Simulation summary

When trigonal TiVF<sub>6</sub> in P312, No. 149 is calculated with DFT-HSE06, the calculated E<sub>g</sub>^dir is 1.78 eV and the ρ<sub>calc</sub> is 3.49 g/cc.
We ran DFT-PBE on tetragonal Cs<sub>2</sub>Ag<sub>2</sub>HfTe<sub>4</sub> in P4<sub>2</sub>/mcm, No. 132 and found that its E<sub>form</sub> is -0.79 eV per atom.
When Yb2GaTaO6 in P21/c is calculated with DFT-PBE, the volume per atom is 11.9 Å3/atom.
When orthorhombic Ba<sub>3</sub>Cu<sub>2</sub>S<sub>2</sub>F<sub>4</sub> in Fmmm, No. 69 is calculated with DFT-r2SCAN, the ρ<sub>calc</sub> is 4.98 g/cc, the decomposition energy (negative if stable) is 9 meV/atom and the crystal binding energy relative to isolated atoms is 4.91 eV per atom.
When triclinic CsP<sub>3</sub>O<sub>8</sub> in P1, No. 1 is calculated with DFT-r2SCAN, the r2SCAN-calculated ε<sub>inf</sub> is 2.31.
When CdCl2-type cadmium(II) bromide is calculated with DFT-HSE06, the calculated E<sub>g</sub>^dir is 4.13 eV. In experiments on CdBr2 (R-3m), the optical gap is 4.96 eV (lowest exciton absorption band).
We ran r2SCAN+U on Ba4Fe3O7 in Imm2 and found that its magnetic moment is 0.00 Bohr magnetons per atom.
When rhombohedral CoFe<sub>3</sub>O<sub>6</sub> in R3, No. 146 is calculated with r2SCAN+U, the E<sub>form</sub> is -1.54 eV per atom.
When hexagonal dinickel germanide in P-62m, No. 189 is calculated with DFT-r2SCAN, the volume per atom is 11.7 Å3/atom.
When Tl2BrCl in R-3m is calculated with DFT-r2SCAN, the magnetic moment is 0.00 Bohr magnetons per atom.
We ran r2SCAN+U+V (U and V by linear response) on monoclinic Ag<sub>3</sub>NiF<sub>6</sub> in P2<sub>1</sub>/c, No. 14 (element: Ni) and found that its maximum atomic moment m<sub>max</sub> within r²SCAN+U+V is 1.77 Bohr magnetons.
When tetragonal TiSiAs in I4/mmm, No. 139 is calculated with r2SCAN+rVV10, the volume per atom is 15.7 Å3/atom.
We ran DFT-r2SCAN on orthorhombic UBe in Cmcm, No. 63 and found that its max. atomic moment is 1.30 Bohr magnetons, its volume magnetization μ<sub>0M</sub> is 0.00 T, its magnitude of the spin polarization at the Fermi level is 0.0 % and its min(E<sub>non</sub>-FM) − E<sub>FM</sub> is -7.6 meV per magnetic atom.
We ran a test of r2SCAN+rVV10's magnetic order (no splitting calculated) on cubic BaRu<sub>2</sub>O<sub>6</sub> in Fm-3m, No. 225 and found that its average altermagnetic splitting ⟨ΔE⟩ from HSE06 is 0.000 eV.
We ran optB86b-vdW on hexagonal SnBrCl in P6<sub>3</sub>mc, No. 186 and found that its magnetic moment is 0.00 Bohr magnetons per atom.
When orthorhombic NaLiFe<sub>2</sub>Cl<sub>6</sub> in Pmn2<sub>1</sub>, No. 31 is calculated with DFT-r2SCAN, the max. atomic moment is 3.49 Bohr magnetons, the volume magnetization μ<sub>0M</sub> is 0.00 T and the min(E<sub>non</sub>-FM) − E<sub>FM</sub> is -28 meV per magnetic atom.
When tetragonal Ce<sub>6</sub>GdTh in I4mm, No. 107 is calculated with DFT-r2SCAN, the volume per atom is 29.8 Å3/atom.
We ran DFT-r2SCAN on hexagonal VCrP in P-62m, No. 189 and found that its magnetic moment is 0.09 Bohr magnetons per atom.
We ran r2SCAN+rVV10 on La3BiO4Cl4 in Amm2 and found that its magnetic moment is 0.00 Bohr magnetons per atom.
We ran r2SCAN+rVV10 on trigonal PbPd<sub>2</sub>O<sub>6</sub> in P-31m, No. 162 and found that its ρ<sub>calc</sub> is 7.64 g/cc, its decomposition energy (negative if stable) is 83 meV/atom and its crystal binding energy relative to isolated atoms is 3.83 eV per atom.
We ran DFT-r2SCAN on triclinic sodium orthoplumbate in P-1, No. 2 and found that its calculated E<sub>g</sub>^dir is 1.81 eV.
We ran DFT-PBE on cubic LiRhO<sub>2</sub> in Fd-3m, No. 227 and found that its E<sub>form</sub> is -1.21 eV per atom.
We ran r2SCAN+U on LiMg2Mn2CrO8 in Cm (remark: the magnetic order is undecided) and found that its magnetic moment is 0.64 Bohr magnetons per atom.
We ran DFT-PBE on imiterite (Ag2HgS2) in P21/c and found that its E<sub>form</sub> is -0.07 eV per atom.
We ran DFT-r2SCAN on cubic PdBi<sub>2</sub> in Pa-3, No. 205 and found that its E<sub>form</sub> is -0.19 eV per atom.
When Sr3Bi2Co2O9 in Imm2 is calculated with DFT-r2SCAN, the magnetic moment is 0.00 Bohr magnetons per atom.
We ran DFT-HSE06 on rhombohedral BaZn<sub>5</sub>P<sub>4</sub> in R3m, No. 160 and found that its calculated E<sub>g</sub>^dir is 0.66 eV.
We ran DFT-r2SCAN on trigonal YNiTeO<sub>6</sub> in P-31c, No. 163 and found that its calculated VBM–CBM gap is 0.48 eV.
When TlCu2VO4 in P-421c is calculated with DFT-r2SCAN, the magnetic moment is 0.00 Bohr magnetons per atom.
When tetragonal Cs2HgSnTe4 in No. 121 is calculated with DFT-HSE06, the calculated E<sub>g</sub>^dir is 1.82 eV.
When Rb2GeBr6 in Fm-3m is calculated with rev-vdW-DF2, the magnetic moment is 0.00 Bohr magnetons per atom.
We ran DFT-r2SCAN on cubic TaRe in Pm-3m, No. 221 and found that its E<sub>form</sub> is -0.51 eV per atom.